When MgLu2SiO6 [R-3] is calculated with r2SCAN, the V/N is 10.1 Å³/atom.
When Mo8V [I4/mmm] (+0.8% biaxial strain in the (001) plane) is calculated with BEEF-vdW, the V/N is 15.8 Å³/atom.
When ordered InP0.2As0.8 [Imm2] (+2.25% biaxial strain in the (100) plane) is calculated with GFN1-xTB (tight binding), the V/N is 28.4 Å³/atom.
When Mo2NbSi2V3 [Pmm2] is calculated with PBEsol, the V/N is 13.8 Å³/atom.
When Sn3PbTe4 [Pm-3m] (at 3 GPa) is calculated with MS1, the V/N is 30.2 Å³/atom.
We ran r2SCAN on O9Pb3Ti2Zr [Cmmm] (at 6 GPa) and found that its V/N is 12.6 Å³/atom.
When CdF6Rh [P-31c] is calculated with MACE-MPA-0 (machine-learned potential), the V/N is 14.8 Å³/atom.
When NbO8Ru3 [C2/m] (at 5 GPa) is calculated with BEEF-vdW, the V/N is 11.0 Å³/atom.
We ran MACE-MPA-0 (machine-learned potential) on CHf4N4W [I4mm] and found that its V/N is 11.5 Å³/atom.
When tetragonal CaO3Ti (+1.6% uniaxial strain along [100]) is calculated with r2SCAN, the V/N is 11.3 Å³/atom. In the lab, unstrained CaO3Ti (I4/mcm) shows a volume of 11.76 Å³/atom (298 K, diffraction).
When In2Mg [I4/mmm] (+4.5% uniaxial strain along [110]) is calculated with MACE-MPA-0 (machine-learned potential), the V/N is 25.0 Å³/atom.
We ran r2SCAN+rVV10 on AsMnMo [P4/nmm] and found that its V/N is 15.4 Å³/atom.
We ran PBEsol on CoFe5Ga2 [Pbam] (-1.5% uniaxial strain along [100]) and found that its V/N is 11.5 Å³/atom.
When NiS3Sr [P63/mmc] is calculated with r2SCAN, the V/N is 20.3 Å³/atom.
When CsCu2Rb3Sn2 [Pm] is calculated with PBEsol, the V/N is 38.3 Å³/atom.
We ran r2SCAN+SOC on Ag3AsK3Sb [R3m] (at 1.5 GPa) and found that its V/N is 27.8 Å³/atom.
When Ba2InTe4 [P21/m] is calculated with PBEsol, the V/N is 36.6 Å³/atom.
We ran PET-MAD-S 1.6 (machine-learned potential) on Cs2HgRb2Sb2 [R-3m] and found that its V/N is 52.6 Å³/atom.
We ran PBEsol on GaYZn [Imm2] and found that its V/N is 19.3 Å³/atom.
When 1T-S2W is calculated with rev-vdW-DF2, the V/N is 17.8 Å³/atom. Experiment gives S2W (R3m) a volume of 17.74 Å³/atom (diffraction).
We ran r2SCAN on Ca6Si5SnSr6 [P-6] (-1.5% biaxial strain in the (0001) plane) and found that its V/N is 30.5 Å³/atom.
We ran PBEsol on Pb2SSn4Te5 [P3m1] (-1.5% uniaxial strain along [11-20]) and found that its V/N is 30.4 Å³/atom.
We ran r2SCAN on MoNb [Imm2] and found that its V/N is 16.7 Å³/atom.
When Ir7Ni2Rh [P3m1] (+3% uniaxial strain along [0001]) is calculated with PBEsol, the V/N is 13.6 Å³/atom.
When Au4FeGa2Mn [P4/mmm] is calculated with r2SCAN, the V/N is 16.1 Å³/atom.
When S4Se4TiZr3 [P3m1] (+1% uniaxial strain along [1-100]) is calculated with MACE-MPA-0+D3(BJ) (machine-learned potential), the V/N is 22.8 Å³/atom.
When AgInTe2 [Pmc21] is calculated with r2SCAN, the V/N is 34.0 Å³/atom. Experimentally, AgInTe2 (I-42d) has a volume of 33.02 Å³/atom (diffraction).
When Ag2Al4IrPt [P4mm] (+1.5% uniaxial strain along [100]) is calculated with HSE06, the V/N is 15.3 Å³/atom.
When C14H10P2 [P21/c] is calculated with rVV10, the V/N is 11.1 Å³/atom.
We ran PBEsol on As3BiGaIn3 [Cm] and found that its V/N is 29.0 Å³/atom.
When AlAs2N2Sb3 [P3m1] is calculated with r2SCAN, the V/N is 23.4 Å³/atom.
We ran PBEsol on Co2C [Pnnm] and found that its V/N is 8.8 Å³/atom. When it is measured, the volume is 9.38 Å³/atom (diffraction).